DFT results

orthorhombic Li3P7 in P212121, no. 19 / r2SCANh / formation energy from the elements: -0.44 eV atom⁻¹
trigonal AgLuTe2 in P3m1, no. 156 / hybrid DFT (HSE06) / formation energy from the elements: -1.03 eV atom⁻¹
SrCoN in Pbcm / DFT (r2SCAN) / formation energy from the elements: -0.60 eV atom⁻¹
hexagonal RbYS2 in P63/mmc, no. 194 / r2SCAN+rVV10 / formation energy from the elements: -2.18 eV atom⁻¹
CaFe2O4-type NaAlGeO4 / DFT (r2SCAN) / formation energy from the elements: -2.38 eV atom⁻¹
rhombohedral Tl3CrWCl9 in R3m, no. 160 / DFT (r2SCAN) / formation energy from the elements: -1.23 eV atom⁻¹
KNiCrF6 in P2/m / r2SCAN+U+rVV10 / formation energy from the elements: -2.81 eV atom⁻¹
tetragonal NaFe4S2 in P42/mnm, no. 136 / DFT (r2SCAN) / formation energy from the elements: -0.28 eV atom⁻¹
monoclinic P3O5F3 in Cm, no. 8 / r2SCAN+D4 / formation energy from the elements: -2.25 eV atom⁻¹
triclinic (H3O)HSO4 in P1, no. 1 / r2SCANh / formation energy from the elements: -1.18 eV atom⁻¹
C14 YMg2 / DFT (PBE) / formation energy from the elements: -0.09 eV atom⁻¹ [measured: formation enthalpy -0.1472 eV/atom (calorimetry)]
monoclinic ZnFeF5 in C2/c, no. 15 / r2SCAN+U+rVV10 / formation energy from the elements: -2.56 eV atom⁻¹
orthorhombic MnAs2 in Pnnm, no. 58 / DFT (r2SCAN) / formation energy from the elements: -0.28 eV atom⁻¹
orthorhombic SrCdTl in Pnma, no. 62 / DFT (r2SCAN) / formation energy from the elements: -0.44 eV atom⁻¹
cubic NaAg2AlF6 in Fm-3m, no. 225 / DFT (r2SCAN) / formation energy from the elements: -2.63 eV atom⁻¹
hexagonal SrCo2Al9 in P6/mmm, no. 191 / DFT (r2SCAN) / formation energy from the elements: -0.40 eV atom⁻¹
monoclinic Y2MgGeO6 in P21/c, no. 14, non-spin-polarized / DFT (PBE) / formation energy from the elements: -2.79 eV atom⁻¹
orthorhombic Rb2AgTaSe4 in Fddd, no. 70 / r2SCAN+rVV10 / formation energy from the elements: -1.08 eV atom⁻¹
ThNCl in P4/nmm / r2SCAN+D4 / formation energy from the elements: -2.51 eV atom⁻¹
LaSeBr in R-3m / HSEsol / formation energy from the elements: -2.21 eV atom⁻¹
monoclinic Li2ZrS3 in C2/m, no. 12 / DFT (PBE) / formation energy from the elements: -1.50 eV atom⁻¹
hexagonal CsSc(SeO3)2 in P63mc, no. 186 / DFT (PBE) / formation energy from the elements: -1.74 eV atom⁻¹
tetragonal Cu3O4 in I41/amd, no. 141 / DFT (r2SCAN) / formation energy from the elements: -0.61 eV atom⁻¹
orthorhombic Bi2SnS5 in Pbam, no. 55 / DFT (r2SCAN) / formation energy from the elements: -0.38 eV atom⁻¹